Calculated properties

Bi₂SSeTe in R3m, No. 160, isolated sheet, 2-layer slab / LDA (remark: doubtful) / ionization energy: 5.90 eV
La₄Pb₃ in I4̄3d, No. 220 / SCAN / electronic density of states near the Fermi level (within about 0.4 eV): 0.523 states/eV per atom
CsEuSi₄ in Pmmm, No. 47, Al substitutional on Si (AlSi) (8-fold site), substituted fraction x = 1/16 / MACE-MPA-0 (machine-learned potential) / substitution energy E_sub: 0.38 eV
HgIn in R3̄m, No. 166 / GGA-PBE / lattice parameter a: 3.679 Å / length of lattice vector c: 13.96 Å; vs experiment: a = 3.572, c = 13.168 Å (diffraction)
ordered ZnS₀.₅Se₀.₅ in P3m1, No. 156, neutral Cu interstitial (Cuᵢ), biaxial ε∥ = +1% on (0001), 36 atoms/cell / GGA-PBE (remark: doubtful) / maximum displacement of a host atom from its unrelaxed position: 0.146 Å
alpha-stannous selenide, isolated sheet, 1L / rev-vdW-DF2 / ionization energy: 4.48 eV; vs experiment: SnSe (orthorhombic (GeS-type, Pnma)): ionisation energy = 4.92 eV ((100) face, XPS secondary cut-off)
PtNiGe2 in P21/m, (010) surface, 5.5 Å film / LDA / electronic density of states near the Fermi level (within about 0.2 eV): 0.561 states/eV per atom
cubic aluminium arsenide (110) surface, film thickness 8.0 Å / r²SCAN / ionization energy: 5.66 eV; vs experiment: AlAs (F-43m): ionisation energy = 6 eV
KZnLaH₆ in P3m1, No. 156, neutral Zn monovacancy (VZn), supercell size: 54 atoms, reference: pure elements / GGA-PBE (remark: doubtful: it includes the strain energy of another functional's geometry) / defect formation energy: 3.15 eV
Ca₃SSe₂ (112̄0) surface in P6̄m2, No. 187, film thickness 4.1 Å / GGA-PBE / ionization energy: 5.35 eV
elemental sulfur (112̄0) surface in Pm3̄m, No. 221, film thickness 16.0 Å / PBEsol+D3(BJ) / electronic density of states near the Fermi level (within about 0.2 eV): 0.473 states/eV per atom
Ni₄MnAl₃ in Im3̄m, No. 229 / SevenNet-l3i5 (machine-learned potential) (remark: not the ground state) / formation energy: -0.52 eV atom⁻¹
TaWN₂ (112̄0) surface in P3m1, No. 156, film thickness 4.5 Å / r²SCAN / calculated bandgap: 0.00 eV
β-molybdenum digermanide (001) surface in I4/mmm, No. 139, film thickness 16.4 Å / GGA-PBEsol / work function φ: 4.44 eV
ordered Cd₀.₂₅Mg₀.₂₅Hg₀.₅S₀.₂₅Te₀.₇₅ in Pm, No. 6 / MACE-MPA-0 (machine-learned potential) / bulk modulus K: 37 GPa
Ta2WSi6 in C222, (001) surface, 19.6 Å film / GGA-PBEsol / specific surface energy: 2.47 J/m^2
rock-salt yttrium monoantimonide, As substitutional on Sb (AsSb), substituted fraction x = 1/16 / GGA-PBEsol / substitution energy E_sub: -0.57 eV
TiNiGe (100) surface in Pnma, No. 62, film thickness 12.2 Å / LDA / work function φ: 3.22 eV
Cs₂GaBSe₆ in P2₁, No. 4 / mBJ / electron effective mass: 1.70 m₀
CaV₂As₂ (112̄0) surface in P3̄m1, No. 164, film thickness 3.9 Å / GGA-PBEsol / electron affinity (EA): 4.15 eV
Sc₂TiSiO₇ (010) surface in Cm, No. 8, film thickness 8.7 Å / r²SCAN / calculated bandgap: 4.36 eV
Al₃Ir in P6₃/mmc, No. 194 / revPBE / electronic density of states near the Fermi level (within about 0.4 eV): 0.297 states/eV per atom
CsKSnCl₆ in F4̄3m, No. 216 / GGA-PBE / calculated direct gap Eg,dir: 2.470 eV
ordered PtGe₀.₅Si₀.₅ in Pmma, No. 51 / PET-MAD-S 1.6 (machine-learned potential) (remark: without LO-TO splitting) / highest-frequency Γ mode without LO–TO splitting: 319 cm⁻¹